## SiSeS (P21/c)
r²SCAN+rVV10 results
modulus of rigidity: 11 GPa
elastic modulus (E): 28 GPa

## PrMg$_5$Hg$_2$ (Immm)
DFT-r2SCAN results
remark: 4f moments left out
magnetic moment per atom: 0.00 μB per atom

## (321) Tb$_5$Tl$_3$ surface (I4/mcm)
DFT-r2SCAN results
vacuum work function: 3.48 eV

## ordered Mg$_{0.25}$Zn$_{0.75}$S (P$\bar{4}$3m)
TASK results
theoretical energy band gap: 4.09 eV
expt.: Mg0.25Zn0.75S (alloy, P63mc): band gap = 3.95 eV (film, 300 K, optical transmission)

## CaAu$_2$O$_4$ (I4$_1$/a)
r²SCAN, from the elastic constants results
compressional wave speed in the polycrystal: 4.51 km s⁻¹
polycrystalline shear wave velocity v$_s$: 2.42 km s⁻¹
Debye temperature (T$_D$) derived from the elastic tensor: 339 K

## YAlO$_3$ (Pnma)
r²SCAN, without spin-orbit coupling, over all directions results
electron band mass: 2.04 m_e

## rock salt YN (Fm$\bar{3}$m)
r²SCANh results
remark: without LO-TO splitting
highest phonon wavenumber at q = 0 (without LO–TO splitting): 202 cm⁻¹

## Ag$_2$CdSiTeSe$_3$ (Cm)
r²SCAN+rVV10 results
atomic volume: 26.5 A^3/atom

## VSO$_4$ (Cmcm)
r²SCAN+U results
E$_{form}$: -1.87 eV atom⁻¹

## La$_2$PtZn (Fm$\bar{3}$m)
DFT-r2SCAN results
atomic volume: 25.3 A^3/atom

## chalcopyrite ZnSnP$_2$ (I$\bar{4}$2d)
HSEsol results
total (electronic + ionic) dielectric constant: 11.8
expt.: static permittivity = 10 (chalcopyrite, 300 K)

## SrTe$_3$O$_8$ (C2/c)
DFT-r2SCAN results
r2SCAN-BTE κ$_l$ ∥ a at 300 K: 3.69 W/mK
κ$_{lat}$,b (300 K, BTE, r2SCAN): 3.13 W/mK
c-axis κ$_{lat}$ at 300 K from first-principles Boltzmann transport (r²SCAN): 6.01 W/mK
cutoff MFP giving half of the total lattice thermal conductivity at 300 K by the BTE with the r2SCAN meta-GGA: 43.0 nm
average lattice thermal conductivity κ$_L$ at 300 K without isotope scattering (Boltzmann transport equation, r2SCAN): 4.48 W/mK
τ$_{4ph}$⁻¹/τ$_{tot}$⁻¹ for heat-carrying modes (r2SCAN-BTE, T = 300 K): 4.3 %

## HgGeTe (P3m1)
r²SCAN+rVV10 results
ω$_p$,a: 3.39 eV
intraband plasma frequency for b-axis polarisation: 3.39 eV
plasma energy along the c direction: 3.97 eV
ω$_p$ (maximum over directions): 3.97 eV

## coesite (SiO$_2$)
r²SCAN+rVV10 results
E$_{form}$: -3.05 eV atom⁻¹
expt.: formation enthalpy = -907.6 kJ/mol (coesite, 298 K)

## ordered Cd$_{0.8}$Zn$_{0.2}$S (Cmc2$_1$), temperature: 600, bands: hse06, doping: 21
Boltzmann transport at a constant relaxation time (r²SCAN's bands fitted to HSE06's, with spin-orbit coupling) results
p-type power factor maximised over carrier concentration at 600 K for a 10 fs scattering time: 28.2 μW/(cm K²)
doping-optimized p-type power factor along the most favorable axis at 600 K for a 10 fs scattering time: 34.0 μW/(cm K²)
peak σS² along the most favourable axis relative to σS² along the least favourable axis at equal p-type doping (600 K): 2.0

## CsZnAuSe$_2$ (Cmme)
DFT-r2SCAN results
r2SCAN-BTE κ$_l$ ∥ a at 300 K: 0.90 W/mK
κ$_{lat}$,b (300 K, BTE, r2SCAN): 0.35 W/mK
c-axis κ$_{lat}$ at 300 K from first-principles Boltzmann transport (r²SCAN): 0.92 W/mK
cutoff MFP giving half of the total lattice thermal conductivity at 300 K by the BTE with the r2SCAN meta-GGA: 8.2 nm
average lattice thermal conductivity κ$_L$ at 300 K without isotope scattering (Boltzmann transport equation, r2SCAN): 0.73 W/mK
τ$_{4ph}$⁻¹/τ$_{tot}$⁻¹ for heat-carrying modes (r2SCAN-BTE, T = 300 K): 20.0 %

## Sc$_2$SbTe (P6$_3$/mmc)
the Boltzmann equation for a metal (on r²SCAN's electron-phonon coupling, with PBEsol's spin-orbit correction) results
electron λ$_{mfp}$ (300 K, r2SCAN, any SOC correction applied): 6.1 nm
phonon-limited electrical resistivity at 300 K: 34.37 μΩ-cm
r2SCAN resistivity of a square wire of width 8 nm at 300 K, including any spin-orbit correction: 41.6 μΩ-cm
electron transport relaxation time τ$_{tr}$ at 300 K (Drude model, r2SCAN, incl. any SOC correction): 14.1 fs
r2SCAN electrical resistivity anisotropy ratio (max/min, including any SOC correction): 2.73
lowest principal value of ρ$_e$-ph at 300 K from r2SCAN with any correction for spin-orbit interaction: 27.11 μΩ-cm

## YPt2Au3 (P6/mmm)
DFT-r2SCAN results
E$_{form}$: -0.53 eV atom⁻¹

## SrP$_2$ (P2$_1$/c)
DFT-r2SCAN results
magnetic moment per atom: 0.00 μB per atom

## Sc2BiSb (R-3m)
DFT-r2SCAN results
density ρ: 6.65 g/cc
energy above the convex hull of competing phases: 9 meV atom⁻¹
cohesive energy of the solid: 4.20 eV atom⁻¹
density of states at the Fermi level: 0.15 per eV per atom

## Ge2MoO5 (P21/c)
a photodiode's simulation (drift-diffusion, with HSE06's gap and AMSET on r²SCAN's bands) results
photodiode cut-off frequency: 0.14 GHz
bandwidth-efficiency product (BEP): 0.14 GHz
saturation photocurrent density: 10.9 A/cm²
QE (λ = 248 nm): 100 %

## Zr$_2$Ta$_2$C$_3$ (C2/m)
the Boltzmann equation for a metal (r²SCAN, scaled by Ziman's formula, with PBEsol's spin-orbit correction) results
Ziman resistivity ρ$_e$-ph at T = 77 K (r²SCAN plus SOC correction, if any): 2.22 μΩ-cm

## Ag2GaBSe4 (I-4)
DFT-HSE06 results
theoretical energy band gap: 1.93 eV

## FeIr (Pm$\bar{3}$m)
DFT-r2SCAN results
magnetic moment per atom: 0.00 μB per atom